## cubic AgBC4N4 [No. 215]
DFT-r2SCAN results
length of lattice vector a: 5.744 Å
experiment: a = 5.732 Å (single crystal, single-crystal X-ray diffraction)

## tetragonal LaAu4Ag2 [No. 139]
DFT-r2SCAN results
length of lattice vector a: 7.244 Å
lattice constant c: 5.400 Å
crystallographic density Dx: 13.39 g/cm^3
mean nearest-neighbour (NN) spacing: 2.836 Å
average distance between La and its 12 nearest neighbours: 3.281 Å

## monoclinic Mg2Cd2Se3Te [No. 8]
DFT-r2SCAN results
length of lattice vector a: 14.46 Å
b lattice parameter: 4.364 Å
lattice constant c: 7.511 Å

## BaAg5Ga2 [Immm]
DFT-r2SCAN results
length of lattice vector a: 4.325 Å
b lattice parameter: 7.551 Å
lattice constant c: 10.49 Å
crystallographic density Dx: 7.909 g/cm^3
mean nearest-neighbour (NN) spacing: 2.716 Å
separation of the closest pair of atoms: 2.610 Å

## TiMo3Te8 [Cm]
r²SCAN+rVV10 results
length of lattice vector a: 7.186 Å
b lattice parameter: 27.93 Å
lattice constant c: 3.578 Å

## rhombohedral HgZn4S3Te2 [No. 160]
DFT-r2SCAN results
length of lattice vector a: 4.097 Å
lattice constant c: 50.31 Å
crystallographic density Dx: 5.540 g/cm^3
mean nearest-neighbour (NN) spacing: 2.433 Å
separation of the closest pair of atoms: 2.308 Å

## Sr4SSe3 [P2/c]
DFT-r2SCAN results
length of lattice vector a: 7.615 Å
b lattice parameter: 8.794 Å
lattice constant c: 7.613 Å

## hcp Au [P63/mmc], Cu substituting for Au, 1 in 36
DFT-r2SCAN results
remark: doubtful: the k-mesh, or the interpolation on it, may be too coarse
length of lattice vector a: 2.877 Å
lattice constant c: 4.886 Å